Crystal & Space group & System & Method & Average volume per atom [Å³/atom] & measured \\
\hline
cubic B$_{3}$InN$_{4}$ & P$\bar{4}$3m & (001) biaxial strain, ε = +1.5% & GFN1-xTB (tight binding) & 8 & - \\
sphalerite (SZn) & - & - & MACE-MPA-0 (machine-learned potential) & 20 & volume 19.78 Å³/atom (diffraction) \\
hexagonal SrZn$_{5}$ & P6/mmm & - & PBEsol+D3(BJ) & 17 & SrZn5 (Pnma): volume 19.59 Å³/atom (diffraction) \\
zinc blende CdSe & - & (001) biaxial strain, ε = -1.6% & MACE-MPA-0 (machine-learned potential) & 30 & unstrained CdSe (P63mc): volume 28.05 Å³/atom (diffraction) \\
alpha-CaF$_{2}$ & - & pressurized to 8 GPa & LAK & 13 & CaF2 (Fm-3m) at ambient pressure: volume 13.50 Å³/atom (100 K, diffraction) \\
Cs2HgO2 & I4/mmm & - & LDA & 26 & volume 27.46 Å³/atom (diffraction) \\
antifluorite Na2Se & Fm-3m & - & GGA-PBEsol & 26 & volume 26.31 Å³/atom (diffraction) \\
AgCuAl2 & Fm-3m & - & GGA-PBEsol & 15 & - \\
AlB2-type HfB2 & P6/mmm & - & PBE+SOC & 10 & volume 9.90 Å³/atom (diffraction) \\
cubic BiK$_{3}$ & - & - & SevenNet-l3i5 (machine-learned potential) & 42 & BiK3 (P63/mmc): volume 45.17 Å³/atom (diffraction) \\
NiCu2In & F-43m & - & GGA-PBE & 14 & - \\
cubic GeHfNi & F$\bar{4}$3m & (001) biaxial strain, ε = -1.2% & WC & 16 & - \\
hexagonal Ag$_{2}$O & - & - & GGA-PBEsol & 14 & Ag2O (Pn-3m): volume 17.50 Å³/atom (diffraction) \\
rhombohedral IO$_{3}$Rb & R3m & - & WC & 18 & IO3Rb (Pm-3m): volume 18.47 Å³/atom (diffraction) \\
antifluorite Na$_{2}$O & - & - & rev-vdW-DF2 & 14 & volume 14.25 Å³/atom (diffraction) \\
vacancy-ordered double perovskite Cs2PbCl6 & Fm-3m & - & r²SCAN & 33 & volume 31.57 Å³/atom (diffraction) \\